orthorhombic AIS, (100) face, d_slab = 14.0 Å / hybrid DFT (HSE06) / calculated direct gap E_g,dir 1.750 eV [experiment: bulk AgInS2 (Pna21): band gap 2.01 eV (10 K, photoluminescence)]
ordered Mg0.75Zn0.25Cu2 (Cm, No. 8), neutral V(Cu) (site 2 of 6), simulation box of 36 atoms / DFT (r2SCAN) / N(E) within ~0.4 eV of E_F 0.342 states/eV per atom
WLiNa2O3F3 (R3, No. 146) / DFT (LDA) (remark: doubtful) / hole conductivity effective mass (directional harmonic mean) 5.127 m₀
MoWSSe3 (Pmc2_1, No. 26) / rVV10 (remark: without LO-TO splitting) / highest Γ-point phonon frequency 383 cm^-1